α-FeSi2(001) slab, d_slab = 10.2 Å by PBEsol -> WF 5.51 eV [measured: FeSi2 (Cmce): work function = 4.7 eV (film, ultraviolet photoelectron spectroscopy)]
MnPt3Sb8(0001) slab (space group #148), d_slab = 11.1 Å by r2SCAN (remark: not the ground state) -> WF 4.62 eV
Y2NiIn(110) slab (space group #123), d_slab = 12.0 Å by HSE06 -> WF 3.34 eV
Au3In2Sn, (010) film, about 8 Å thick (on the ordered crystal's own axes), with Bi for the outermost In by PBEsol -> WF 4.14 eV
RuPdGa2, thin film exposing the (110) face, approximately 9 Å thick, with In on the outermost Ga sites by PBEsol -> WF 4.41 eV
Pd4AgSn, thin film exposing the (100) face, thickness t ≈ 8 Å (ordered-cell indices), Ni substitution at the outermost Pd sites by HSE12 (remark: doubtful) -> WF 3.87 eV
RhPt2Ge4(010) slab (space group #12), d_slab = 6.7 Å by r2SCAN -> WF 4.49 eV
TiTaMo2(001) slab (space group #63), d_slab = 6.7 Å by HSE06 -> WF 4.79 eV
MnFe2Pt8 (space group C2/m), (001) surface, 11.8 Å film by LDA -> WF 5.11 eV
Ta2WC3(001) slab (space group #139), d_slab = 6.6 Å by r2SCAN -> WF 3.58 eV
Y2Co2Zn(100) slab (space group #71), d_slab = 6.1 Å by HSE06 -> WF 3.43 eV
A15 W(110) slab, d_slab = 15.1 Å by HSE03 -> WF 4.71 eV [measured: W (Im-3m): work function = 5.25 eV ((110) face, clean surface before Cs exposure)]
CoIn8(10-10) slab (space group #189), d_slab = 20.2 Å by PBEsol -> WF 4.20 eV
GaO (space group P41212), (001) surface, 11.2 Å film by HSE06 -> WF 5.29 eV
Y2Pd2Au(100) slab (space group #127), d_slab = 11.1 Å by r2SCAN -> WF 3.23 eV
Au8Ga3Sn2(100) slab (space group #12), d_slab = 13.4 Å by BEEF-vdW -> WF 4.67 eV
Mg4In3Ga2, thin film exposing the (110) face, thickness t ≈ 8 Å (ordered-cell indices), Cd substitution at the outermost In sites by r2SCAN -> WF 3.74 eV
TiVMoCo (space group P4mm), (110) surface, 10.6 Å film by LDA -> WF 4.72 eV
Rh5Ge3, thin film exposing the (100) face, ≈14-Å-thick layer by r2SCAN -> WF 4.52 eV
Mg4Rh2PtAu(10-10) slab (space group #166), d_slab = 6.4 Å by r2SCAN -> WF 4.06 eV
CN, (010) film, about 11 Å thick by HISS -> WF 4.27 eV
AuCu5 (space group Cmmm), (100) surface, 3.7 Å film by PBEsol (remark: doubtful) -> WF 4.90 eV
Rh3Ni2CuAl6(001) slab (space group #12), d_slab = 6.2 Å by r²SCAN+rVV10 -> WF 4.96 eV
Y2ZnSn(010) slab (space group #11), d_slab = 8.4 Å by r2SCAN -> WF 3.24 eV